Simulation summary

Calculations on neutral H in an interstitial position in stannite Cu2CdSnS4 in I-42m (supercell size: 32 atoms) with GGA-PBE yield a computed E_LUMO − E_HOMO of 0.000 eV.

Calculations on W2MoSi6 in C222 with DFT-LDA (remark: doubtful: it includes the strain energy of another functional's geometry) yield an enthalpy of formation of -0.42 eV atom⁻¹.

With GGA-PBE, we obtain for a diamond-cubic Ge(111) slab (slab thickness 16.4 Å, H-passivated) an ionization potential of 4.38 eV.

Calculations on a nanosheet of β-PbO (4 layers thick) with HSEsol yield a CBM depth below vacuum of 2.41 eV.

Calculations on a nanosheet of Al1 Cl1 O1 in Pmmn (1-layer slab) with HSE06@PBE yield a CBM depth below vacuum of 1.36 eV.

With r²SCAN+D3(BJ), we obtain for a rock-salt NaF(001) slab in Fm-3m (film 6.8 angstroms in thickness) a CBM depth below vacuum of 0.54 eV.

Calculations on In1 N4 Sc3 in R-3m with GGA-PBEsol yield an enthalpy of formation of -1.51 eV atom⁻¹.

With GGA-PBE, we obtain for MgZnCd8Se10 in Pm a harmonic mean of the directional hole effective masses of 0.198 m_e and a formation energy referenced to the Cm phases of MgCd4Se5 and ZnCd4Se5 of 0.073 meV atom⁻¹.

With DFT-LDA, we obtain for a neutral Sn vacancy in SnSi3 in Pmn21 (32-atom cell) a computed E_LUMO − E_HOMO of 0.000 eV.

Calculations on a rh-In2O3(0001) slab (film 9.7 angstroms in thickness) with GGA-PBE yield a computed smallest direct gap of 1.449 eV. Experiment gives bulk In2O3 (cubic, Ia-3) a band gap of 2.8 eV (direct).

With GGA-PBEsol, we obtain for a neutral Te vacancy (site 5 of 6) in a sheet of BiSb3Te6 (20-atom cell, from the pure elements) a defect formation enthalpy ΔH_f of 1.19 eV.

With r²SCAN, we obtain for the (010) surface of Ga3AsSb2 in Imm2 (19.0 Å film) a surface energy of 0.56 J/m2.

With GGA-PBE, we obtain for a Ge2 Ni1 Pd1(010) slab in P21/m (film 7.1 angstroms in thickness) a mean nearest-neighbor separation of 2.384 angstrom, a z_max − z_min of the slab's atomic positions of 5.327 angstrom and a min. internuclear distance of 2.314 angstrom.

Calculations on ReRu in R-3m with GGA-PBEsol yield a near-Fermi-level density of states (DOS, window half-width ≈ 0.4 eV) of 0.944 states/eV per atom.

Calculations on a Nb1 O4 W1(010) slab in Cmmm (film 7.0 angstroms in thickness) with GGA-PBEsol yield a near-Fermi-level density of states (DOS, window half-width ≈ 0.2 eV) of 0.477 states/eV per atom.

Calculations on O at the N position (next to 3 Sc and 3 Y) in Al1 N3 Sc1 Y1 in P3m1 (substituted fraction x = 1/12) with GGA-PBEsol (remark: doubtful: it includes the strain energy of another functional's geometry) yield a substitution energy E_sub of -2.82 eV.

Calculations on Al1 Ga1 La2 O6 in I4/m with GGA-PBEsol yield a computed smallest direct gap of 3.644 eV.

With GGA-PBE, we obtain for AgAlSSe in Cc a maximum phonon frequency at Γ (simulation cell) of 410.5 cm^-1 and a harmonic mean of the directional hole effective masses of 0.493 m_e.

With HSE, we obtain for the (100) surface of RuSeTe in Pmn21 (9.8 Å film) (remark: doubtful: the step to a band edge, which was taken from another method's bands, may not hold here) an ionization potential of 5.45 eV.

With GGA-PBEsol, we obtain for rutile HfO2 in P42/mnm an a-axis lattice constant of 4.811 angstrom, a cell parameter along the c axis of 3.198 angstrom, a mass per unit volume of 9.444 g cm⁻³, a mean nearest-neighbor separation of 2.076 angstrom and a min. internuclear distance of 2.076 angstrom. Experimentally, HfO2 (tetragonal, P42/nmc) has a density of 10.01 g/cm³ (high-temperature phase).

With PBE+D4, we obtain for a Mg2 Si2 Zn1(001) slab in P2/c (film 10.0 angstroms in thickness) a WF of 3.64 eV.

Calculations on a face-centered cubic Rh(111) slab (film 8.8 angstroms in thickness) with rev-vdW-DF2 yield a WF of 5.47 eV. In the lab, it shows a work function of 5.4 eV (fcc, (111) face).

With GGA-PBE, we obtain for a neutral Bi-on-Tl antisite in TlBi2 in P6/mmm (36-atom cell) a near-Fermi-level density of states (DOS, window half-width ≈ 0.4 eV) of 0.494 states/eV per atom.

Calculations on the (11-20) surface of Li2TaNbO6 in R-3 (10.3 Å film) with GGA-PBEsol yield a surface energy of 1.10 J/m2.